rhombohedral SnMgN2 (11-20) surface [R3m], 3.4 Å thick layer | HSE | calculated band gap 2.24 eV [expt.: bulk SnMgN2 (alloy, Fm-3m): band gap 2.3 eV]
orthorhombic ordered Ge0.5Si0.5O2 (110) surface [C222_1], 15.0 Å thick layer | PBE0@PBE | calculated band gap 7.03 eV
trigonal ordered CdS0.5Se0.5 (11-20) surface [P3m1], 6.4 Å thick layer | PBE+D3(BJ) | calculated band gap 1.85 eV
tetragonal ordered Sn0.25Si0.25Ge0.5 (110) surface [I-42d], 4.2 Å slab, dangling bonds saturated with H | GGA-PBE | calculated band gap 1.80 eV
Ga4TeSeS2, nanosheet | HSE | calculated band gap 2.75 eV
SnS2 [I-42d], (110) surface, 13.0 Å film | rVV10 | calculated band gap 1.38 eV [expt.: SnS2 (P-3m1): band gap 2.2 eV (n-type)]
GaTa4Se8 [F-43m], (001) surface, 5.2 Å film | GGA-PBE | calculated band gap 0.00 eV [expt.: bulk GaTa4Se8 (cubic lacunar spinel, F-43m): band gap 0.12 eV (300 K, optical conductivity)]
tetragonal Ta4N5 (001) surface [I4/m], 6.4 Å thick layer | r²SCAN | calculated band gap 0.00 eV
GaAlN2 [P3m1], (11-20) surface, 7.9 Å film | DFT-LDA | calculated band gap 2.05 eV
monoclinic ordered W0.5Mo0.5S2 [Cm], nanosheet, 2L | HSE06@PBE | calculated band gap 1.83 eV [expt.: W0.5Mo0.5S2 (alloy, P63/mmc): optical gap 1.87 eV (1 layer, reflectance contrast at room temperature)]
monoclinic ordered AlP0.75Sb0.25 [Cm] | GGA-PBE (remark: doubtful: the gap is so narrow that the bands may be crossed or inverted) | calculated band gap 0.14 eV
monoclinic AlScIn2N4 [Cm] | HSEsol | calculated band gap 2.10 eV